DFT results

Calculations on orthorhombic LiIn2F7 [Aem2] with r2SCAN meta-GGA yield an average volume per atom of 15.3 Å³/atom. Calculations on cubic LaCo4Mn3O12 [Im-3] with DFT (PBE) yield an average volume per atom of 9.6 Å³/atom. With r2SCAN meta-GGA, we obtain for tetragonal MnGaRuO6 [P4_2nm] an average volume per atom of 9.9 Å³/atom. With r²SCAN+rVV10, we obtain for tetragonal AgMnTe2 [P4/mmm] an average volume per atom of 24.3 Å³/atom. Calculations on RbCuSc2Se4 [Cmcm] with r²SCAN+rVV10 yield an average volume per atom of 23.4 Å³/atom. Experimentally, BaAu2 (P6/mmm) has a volume of 27.44 Å³/atom (diffraction). Calculations on orthorhombic BaAu2 [Pnma] with DFT (PBE) yield an average volume per atom of 30.2 Å³/atom. In experiments on P4N4Cl8 (Pnma), the volume is 23.65 Å³/atom (diffraction). Calculations on P4N4Cl8 [P-4] with r²SCAN+D4 yield an average volume per atom of 25.8 Å³/atom. With r2SCAN meta-GGA, we obtain for rhombohedral K3GdCu2S4 [R-3m] an average volume per atom of 23.4 Å³/atom. As measured, Ba0.5Ca0.5Fe2O4 (P-31m) has a volume of 13.93 Å³/atom (diffraction). Calculations on trigonal ordered Ba0.5Ca0.5Fe2O4 [P-31m] with r2SCAN meta-GGA yield an average volume per atom of 13.8 Å³/atom. Calculations on cubic Rb2LiScF6 [Fm-3m] with r²SCAN+rVV10 yield an average volume per atom of 14.0 Å³/atom. In the lab, Cr5Si3 (I4/mcm) shows a volume of 12.18 Å³/atom (diffraction). With r2SCAN meta-GGA, we obtain for tetragonal Cr5Si3 [I4/mcm] (spin-unpolarized) an average volume per atom of 11.5 Å³/atom. With r²SCAN+U+rVV10, we obtain for tetragonal Rb2FeCl4 [I4/mmm] an average volume per atom of 28.2 Å³/atom.